rhombohedral ordered Sn0.2Ge0.8Te (space group R3m, rhombohedral)
functional: PET-MAD, harmonic (on a structure that the potential relaxed and DFT didn't)
lowest optical phonon at Γ (negative if imaginary) by a learned potential: 33 cm⁻¹
highest phonon at Γ without the LO shift by a learned potential: 183 cm⁻¹
lowest phonon among the waves that double the cell (negative if imaginary) by a learned potential: 19 cm⁻¹
most imaginary phonon (negative, or 0 if there is none) by a learned potential: 0 cm⁻¹
top of the phonon spectrum by a learned potential: 183 cm⁻¹
mean phonon frequency by a learned potential: 99 cm⁻¹

monoclinic AlHSe (space group P21/m, monoclinic)
functional: PET-MAD, harmonic, on a structure that the potential relaxed and DFT didn't
lowest optical phonon at Γ (negative if imaginary) by a learned potential: 58 cm⁻¹
highest phonon at Γ without the LO shift by a learned potential: 2237 cm⁻¹
lowest phonon among the waves that double the cell (negative if imaginary) by a learned potential: 17 cm⁻¹
most imaginary phonon (negative, or 0 if there is none) by a learned potential: 0 cm⁻¹
top of the phonon spectrum by a learned potential: 2265 cm⁻¹
mean phonon frequency by a learned potential: 519 cm⁻¹

orthorhombic Lu2MgSe4 (space group Imma, orthorhombic), element: Mg
functional: a learned potential, harmonic, on a structure that the potential relaxed and DFT didn't
lowest optical phonon at Γ (negative if imaginary) by a learned potential: 48 cm⁻¹
highest phonon at Γ without the LO shift by a learned potential: 238 cm⁻¹
lowest phonon among the waves that double the cell (negative if imaginary) by a learned potential: 36 cm⁻¹
most imaginary phonon (negative, or 0 if there is none) by a learned potential: 0 cm⁻¹
top of the phonon spectrum by a learned potential: 281 cm⁻¹
mean phonon frequency by a learned potential: 139 cm⁻¹

hexagonal Hf9Re3PtSi (space group P63/mmc, hexagonal), element: Si
functional: PET-MAD, harmonic, on a structure that the potential relaxed and DFT didn't
lowest optical phonon at Γ (negative if imaginary) by a learned potential: 70 cm⁻¹
highest phonon at Γ without the LO shift by a learned potential: 357 cm⁻¹
lowest phonon among the waves that double the cell (negative if imaginary) by a learned potential: 43 cm⁻¹
most imaginary phonon (negative, or 0 if there is none) by a learned potential: 0 cm⁻¹
top of the phonon spectrum by a learned potential: 357 cm⁻¹
mean phonon frequency by a learned potential: 136 cm⁻¹

tetragonal Zr2Cu
functional: a learned potential, harmonic, on a structure that the potential relaxed and DFT didn't
lowest optical phonon at Γ (negative if imaginary) by a learned potential: 136 cm⁻¹
highest phonon at Γ without the LO shift by a learned potential: 211 cm⁻¹
lowest phonon among the waves that double the cell (negative if imaginary) by a learned potential: 42 cm⁻¹
most imaginary phonon (negative, or 0 if there is none) by a learned potential: 0 cm⁻¹
top of the phonon spectrum by a learned potential: 214 cm⁻¹
mean phonon frequency by a learned potential: 139 cm⁻¹

triclinic KCr2F6 (space group P-1, triclinic)
functional: PET-OMat, harmonic (on a structure that the potential relaxed and DFT didn't)
lowest optical phonon at Γ (negative if imaginary) by a learned potential: 37 cm⁻¹
highest phonon at Γ without the LO shift by a learned potential: 569 cm⁻¹
lowest phonon among the waves that double the cell (negative if imaginary) by a learned potential: 4 cm⁻¹
most imaginary phonon (negative, or 0 if there is none) by a learned potential: 0 cm⁻¹
top of the phonon spectrum by a learned potential: 618 cm⁻¹
mean phonon frequency by a learned potential: 259 cm⁻¹

tetragonal K2Tl8Se5 (space group I422, tetragonal)
functional: a learned potential, harmonic, on a structure that the potential relaxed and DFT didn't
lowest optical phonon at Γ (negative if imaginary) by a learned potential: 18 cm⁻¹
highest phonon at Γ without the LO shift by a learned potential: 162 cm⁻¹
lowest phonon among the waves that double the cell (negative if imaginary) by a learned potential: -12 cm⁻¹
most imaginary phonon (negative, or 0 if there is none) by a learned potential: -12 cm⁻¹
top of the phonon spectrum by a learned potential: 175 cm⁻¹

Ca2MnTeO6 (space group Pn-3), at: R
functional: a learned potential, harmonic, on a structure that the potential relaxed and DFT didn't
lowest optical phonon at Γ (negative if imaginary) by a learned potential: -109 cm⁻¹
highest phonon at Γ without the LO shift by a learned potential: 762 cm⁻¹
lowest phonon among the waves that double the cell (negative if imaginary) by a learned potential: -99 cm⁻¹
most imaginary phonon (negative, or 0 if there is none) by a learned potential: -109 cm⁻¹
top of the phonon spectrum by a learned potential: 774 cm⁻¹
lowest phonon at R (negative if imaginary) by a learned potential: -99 cm⁻¹

Na2BeSi3 (space group Pmma)
functional: a learned potential, harmonic, on a structure that the potential relaxed and DFT didn't
lowest optical phonon at Γ (negative if imaginary) by a learned potential: 74 cm⁻¹
highest phonon at Γ without the LO shift by a learned potential: 700 cm⁻¹
lowest phonon among the waves that double the cell (negative if imaginary) by a learned potential: 45 cm⁻¹
most imaginary phonon (negative, or 0 if there is none) by a learned potential: 0 cm⁻¹
top of the phonon spectrum by a learned potential: 700 cm⁻¹
mean phonon frequency by a learned potential: 259 cm⁻¹

monoclinic BaZn(CN)4 (space group P2/c, monoclinic)
functional: PET-MAD, harmonic (on a structure that the potential relaxed and DFT didn't)
lowest optical phonon at Γ (negative if imaginary) by a learned potential: 20 cm⁻¹
highest phonon at Γ without the LO shift by a learned potential: 2165 cm⁻¹
lowest phonon among the waves that double the cell (negative if imaginary) by a learned potential: -31 cm⁻¹
most imaginary phonon (negative, or 0 if there is none) by a learned potential: -31 cm⁻¹
top of the phonon spectrum by a learned potential: 2165 cm⁻¹

Sc2ZrAs2Se2 (space group P21/m)
functional: PET-MAD, harmonic, on a structure that the potential relaxed and DFT didn't
lowest optical phonon at Γ (negative if imaginary) by a learned potential: 50 cm⁻¹
highest phonon at Γ without the LO shift by a learned potential: 276 cm⁻¹
lowest phonon among the waves that double the cell (negative if imaginary) by a learned potential: 9 cm⁻¹
most imaginary phonon (negative, or 0 if there is none) by a learned potential: 0 cm⁻¹
top of the phonon spectrum by a learned potential: 280 cm⁻¹
mean phonon frequency by a learned potential: 159 cm⁻¹

tetragonal BaLuCuFeO5 (space group P4mm, tetragonal), element: Fe
functional: PET-OMat, harmonic, on a structure that the potential relaxed and DFT didn't
lowest optical phonon at Γ (negative if imaginary) by a learned potential: 74 cm⁻¹
highest phonon at Γ without the LO shift by a learned potential: 605 cm⁻¹
lowest phonon among the waves that double the cell (negative if imaginary) by a learned potential: -115 cm⁻¹
most imaginary phonon (negative, or 0 if there is none) by a learned potential: -115 cm⁻¹
top of the phonon spectrum by a learned potential: 661 cm⁻¹

rhombohedral KC9 (space group R-3m, rhombohedral)
functional: PET-OMat, harmonic (on a structure that the potential relaxed and DFT didn't)
lowest optical phonon at Γ (negative if imaginary) by a learned potential: 71 cm⁻¹
highest phonon at Γ without the LO shift by a learned potential: 1447 cm⁻¹
lowest phonon among the waves that double the cell (negative if imaginary) by a learned potential: -40 cm⁻¹
most imaginary phonon (negative, or 0 if there is none) by a learned potential: -40 cm⁻¹
top of the phonon spectrum by a learned potential: 1472 cm⁻¹

trigonal LiTaN2 (space group P-3m1, trigonal)
functional: PET-MAD, harmonic (on a structure that the potential relaxed and DFT didn't)
lowest optical phonon at Γ (negative if imaginary) by a learned potential: -182 cm⁻¹
highest phonon at Γ without the LO shift by a learned potential: 834 cm⁻¹
lowest phonon among the waves that double the cell (negative if imaginary) by a learned potential: -180 cm⁻¹
most imaginary phonon (negative, or 0 if there is none) by a learned potential: -182 cm⁻¹
top of the phonon spectrum by a learned potential: 835 cm⁻¹

orthorhombic CsMnAlF7 (space group Cmcm, orthorhombic)
functional: a learned potential, harmonic, on a structure that the potential relaxed and DFT didn't
lowest optical phonon at Γ (negative if imaginary) by a learned potential: 35 cm⁻¹
highest phonon at Γ without the LO shift by a learned potential: 709 cm⁻¹
lowest phonon among the waves that double the cell (negative if imaginary) by a learned potential: -648 cm⁻¹
most imaginary phonon (negative, or 0 if there is none) by a learned potential: -648 cm⁻¹
top of the phonon spectrum by a learned potential: 731 cm⁻¹

orthorhombic ordered KBr0.5Cl0.5 (space group Cmc21, orthorhombic)
functional: a learned potential, harmonic, on a structure that the potential relaxed and DFT didn't
lowest optical phonon at Γ (negative if imaginary) by a learned potential: 37 cm⁻¹
highest phonon at Γ without the LO shift by a learned potential: 196 cm⁻¹
lowest phonon among the waves that double the cell (negative if imaginary) by a learned potential: 20 cm⁻¹
most imaginary phonon (negative, or 0 if there is none) by a learned potential: 0 cm⁻¹
top of the phonon spectrum by a learned potential: 202 cm⁻¹
mean phonon frequency by a learned potential: 108 cm⁻¹

orthorhombic CsGeBr3 (cesium germanium tribromide) (space group Ama2, orthorhombic)
functional: a learned potential, harmonic, on a structure that the potential relaxed and DFT didn't
lowest optical phonon at Γ (negative if imaginary) by a learned potential: -12 cm⁻¹
highest phonon at Γ without the LO shift by a learned potential: 239 cm⁻¹
lowest phonon among the waves that double the cell (negative if imaginary) by a learned potential: -12 cm⁻¹
most imaginary phonon (negative, or 0 if there is none) by a learned potential: -12 cm⁻¹
top of the phonon spectrum by a learned potential: 249 cm⁻¹
measured: CsGeBr3 (R3m): highest zone-centre phonon = 160 cm⁻¹ (powder, unpolarised Raman)

hexagonal LaRh3AlSi (space group P-6m2, hexagonal), element: La
functional: PET-MAD, harmonic (on a structure that the potential relaxed and DFT didn't)
lowest optical phonon at Γ (negative if imaginary) by a learned potential: 46 cm⁻¹
highest phonon at Γ without the LO shift by a learned potential: 386 cm⁻¹
lowest phonon among the waves that double the cell (negative if imaginary) by a learned potential: -91 cm⁻¹
most imaginary phonon (negative, or 0 if there is none) by a learned potential: -91 cm⁻¹
top of the phonon spectrum by a learned potential: 414 cm⁻¹

orthorhombic BaGdMoO4 (space group Cmcm, orthorhombic), element: Mo
functional: PET-OMat, harmonic, on a structure that the potential relaxed and DFT didn't
lowest optical phonon at Γ (negative if imaginary) by a learned potential: 9 cm⁻¹
highest phonon at Γ without the LO shift by a learned potential: 645 cm⁻¹
lowest phonon among the waves that double the cell (negative if imaginary) by a learned potential: -108 cm⁻¹
most imaginary phonon (negative, or 0 if there is none) by a learned potential: -108 cm⁻¹
top of the phonon spectrum by a learned potential: 700 cm⁻¹

tetragonal NbNi5Te2 (space group I4/mmm, tetragonal), element: Ni
functional: PET-MAD, harmonic (on a structure that the potential relaxed and DFT didn't)
lowest optical phonon at Γ (negative if imaginary) by a learned potential: 71 cm⁻¹
highest phonon at Γ without the LO shift by a learned potential: 265 cm⁻¹
lowest phonon among the waves that double the cell (negative if imaginary) by a learned potential: 23 cm⁻¹
most imaginary phonon (negative, or 0 if there is none) by a learned potential: 0 cm⁻¹
top of the phonon spectrum by a learned potential: 284 cm⁻¹
mean phonon frequency by a learned potential: 174 cm⁻¹

As2PoTe2 (space group C2/m)
functional: PET-MAD, harmonic (on a structure that the potential relaxed and DFT didn't)
lowest optical phonon at Γ (negative if imaginary) by a learned potential: 28 cm⁻¹
highest phonon at Γ without the LO shift by a learned potential: 196 cm⁻¹
lowest phonon among the waves that double the cell (negative if imaginary) by a learned potential: 17 cm⁻¹
most imaginary phonon (negative, or 0 if there is none) by a learned potential: 0 cm⁻¹
top of the phonon spectrum by a learned potential: 201 cm⁻¹
mean phonon frequency by a learned potential: 100 cm⁻¹

trigonal (CNCl)(CCl4) (space group P3m1, trigonal)
functional: PET-MAD, harmonic (on a structure that the potential relaxed and DFT didn't)
lowest optical phonon at Γ (negative if imaginary) by a learned potential: 25 cm⁻¹
highest phonon at Γ without the LO shift by a learned potential: 2194 cm⁻¹
lowest phonon among the waves that double the cell (negative if imaginary) by a learned potential: 11 cm⁻¹
most imaginary phonon (negative, or 0 if there is none) by a learned potential: 0 cm⁻¹
top of the phonon spectrum by a learned potential: 2196 cm⁻¹
mean phonon frequency by a learned potential: 347 cm⁻¹

tetragonal CaCN2 (calcium cyanamide) (space group I4/mcm, tetragonal)
functional: a learned potential, harmonic, on a structure that the potential relaxed and DFT didn't
lowest optical phonon at Γ (negative if imaginary) by a learned potential: 171 cm⁻¹
highest phonon at Γ without the LO shift by a learned potential: 2014 cm⁻¹
lowest phonon among the waves that double the cell (negative if imaginary) by a learned potential: 111 cm⁻¹
most imaginary phonon (negative, or 0 if there is none) by a learned potential: 0 cm⁻¹
top of the phonon spectrum by a learned potential: 2115 cm⁻¹
mean phonon frequency by a learned potential: 551 cm⁻¹
measured: CaCN2 (R-3m): highest zone-centre phonon = 2031 cm⁻¹ (powder, IR absorption)

orthorhombic V2MoO8 (space group Pmmn, orthorhombic)
functional: a learned potential, harmonic, on a structure that the potential relaxed and DFT didn't
lowest optical phonon at Γ (negative if imaginary) by a learned potential: -237 cm⁻¹
highest phonon at Γ without the LO shift by a learned potential: 1002 cm⁻¹
lowest phonon among the waves that double the cell (negative if imaginary) by a learned potential: -238 cm⁻¹
most imaginary phonon (negative, or 0 if there is none) by a learned potential: -238 cm⁻¹
top of the phonon spectrum by a learned potential: 1061 cm⁻¹

tetragonal La2Pt2CdH5 (space group P4/mbm, tetragonal)
functional: PET-MAD, harmonic (on a structure that the potential relaxed and DFT didn't)
lowest optical phonon at Γ (negative if imaginary) by a learned potential: -20 cm⁻¹
highest phonon at Γ without the LO shift by a learned potential: 2015 cm⁻¹
lowest phonon among the waves that double the cell (negative if imaginary) by a learned potential: -26 cm⁻¹
most imaginary phonon (negative, or 0 if there is none) by a learned potential: -26 cm⁻¹
top of the phonon spectrum by a learned potential: 2015 cm⁻¹

cubic rubidium perchlorate (space group F-43m, cubic)
functional: a learned potential, harmonic, on a structure that the potential relaxed and DFT didn't
lowest optical phonon at Γ (negative if imaginary) by a learned potential: -46 cm⁻¹
highest phonon at Γ without the LO shift by a learned potential: 1120 cm⁻¹
lowest phonon among the waves that double the cell (negative if imaginary) by a learned potential: -46 cm⁻¹
most imaginary phonon (negative, or 0 if there is none) by a learned potential: -47 cm⁻¹
top of the phonon spectrum by a learned potential: 1179 cm⁻¹

tetragonal BaAu2(CN)4 (space group I4/mmm, tetragonal)
functional: PET-MAD, harmonic (on a structure that the potential relaxed and DFT didn't)
lowest optical phonon at Γ (negative if imaginary) by a learned potential: 43 cm⁻¹
highest phonon at Γ without the LO shift by a learned potential: 2095 cm⁻¹
lowest phonon among the waves that double the cell (negative if imaginary) by a learned potential: -38 cm⁻¹
most imaginary phonon (negative, or 0 if there is none) by a learned potential: -38 cm⁻¹
top of the phonon spectrum by a learned potential: 2095 cm⁻¹

La2SeS2 (space group Pnma)
functional: a learned potential, harmonic, on a structure that the potential relaxed and DFT didn't
lowest optical phonon at Γ (negative if imaginary) by a learned potential: 47 cm⁻¹
highest phonon at Γ without the LO shift by a learned potential: 302 cm⁻¹
lowest phonon among the waves that double the cell (negative if imaginary) by a learned potential: 25 cm⁻¹
most imaginary phonon (negative, or 0 if there is none) by a learned potential: 0 cm⁻¹
top of the phonon spectrum by a learned potential: 306 cm⁻¹
mean phonon frequency by a learned potential: 159 cm⁻¹

GdYH3 (space group Fd-3m)
functional: PET-OMat, harmonic (on a structure that the potential relaxed and DFT didn't)
lowest optical phonon at Γ (negative if imaginary) by a learned potential: 91 cm⁻¹
highest phonon at Γ without the LO shift by a learned potential: 1110 cm⁻¹
lowest phonon among the waves that double the cell (negative if imaginary) by a learned potential: 64 cm⁻¹
most imaginary phonon (negative, or 0 if there is none) by a learned potential: 0 cm⁻¹
top of the phonon spectrum by a learned potential: 1118 cm⁻¹
mean phonon frequency by a learned potential: 659 cm⁻¹

tetragonal GeSi2O6 (space group I-42m, tetragonal)
functional: PET-MAD, harmonic (on a structure that the potential relaxed and DFT didn't)
lowest optical phonon at Γ (negative if imaginary) by a learned potential: 87 cm⁻¹
highest phonon at Γ without the LO shift by a learned potential: 1105 cm⁻¹
lowest phonon among the waves that double the cell (negative if imaginary) by a learned potential: 61 cm⁻¹
most imaginary phonon (negative, or 0 if there is none) by a learned potential: 0 cm⁻¹
top of the phonon spectrum by a learned potential: 1167 cm⁻¹
mean phonon frequency by a learned potential: 510 cm⁻¹

trigonal TlPbBiF6 (space group P3, trigonal)
functional: a learned potential, harmonic, on a structure that the potential relaxed and DFT didn't
lowest optical phonon at Γ (negative if imaginary) by a learned potential: 27 cm⁻¹
highest phonon at Γ without the LO shift by a learned potential: 416 cm⁻¹
lowest phonon among the waves that double the cell (negative if imaginary) by a learned potential: 24 cm⁻¹
most imaginary phonon (negative, or 0 if there is none) by a learned potential: 0 cm⁻¹
top of the phonon spectrum by a learned potential: 457 cm⁻¹
mean phonon frequency by a learned potential: 174 cm⁻¹

CsAlCl4 (space group I-4)
functional: PET-MAD, harmonic (on a structure that the potential relaxed and DFT didn't)
lowest optical phonon at Γ (negative if imaginary) by a learned potential: 41 cm⁻¹
highest phonon at Γ without the LO shift by a learned potential: 483 cm⁻¹
lowest phonon among the waves that double the cell (negative if imaginary) by a learned potential: 21 cm⁻¹
most imaginary phonon (negative, or 0 if there is none) by a learned potential: 0 cm⁻¹
top of the phonon spectrum by a learned potential: 517 cm⁻¹
mean phonon frequency by a learned potential: 171 cm⁻¹
measured: CsAlCl4 (Pnma): highest zone-centre phonon = 503 cm⁻¹ (Raman)